First-principles data

HSEsol predicts that KCuHgI4 (P222) has a calculated minimum direct energy gap of 2.051 eV.
revPBE predicts that Li3LaBi2 (P-3m1) (-2% biaxial strain in the (0001) plane) (remark: doubtful: the gap is so narrow that the bands may be crossed or inverted) has a calculated minimum direct energy gap of 0.611 eV.
hybrid DFT (HSE06) gives Ta2O5 (C2/m, no. 12) a calculated minimum direct energy gap of 4.757 eV. Experiment gives Ta2O5 (Amm2) a band gap of 4.0 eV (powder, diffuse reflectance).
B3LYP predicts that In2AlP3 (P3m1, no. 156) has a calculated minimum direct energy gap of 2.452 eV.
HSE06@PBE predicts that β-Ge3N4 (P63/m) (+2.4% uniaxial strain along [0001]) has a calculated minimum direct energy gap of 3.192 eV.
r2SCANh predicts that SnGeSeS3 (P1, no. 1) (under uniaxial strain of -1.5% in the [001] direction, other dimensions fixed) has a calculated minimum direct energy gap of 2.769 eV.
optB88-vdW predicts that PbTiO3 (Amm2) (-1% biaxial strain in the (100) plane) has a calculated minimum direct energy gap of 2.598 eV.
PBE+D3(BJ) predicts that a sheet of Pt2Se3Te (remark: doubtful: the gap is so narrow that the bands may be crossed or inverted) has a calculated minimum direct energy gap of 0.683 eV.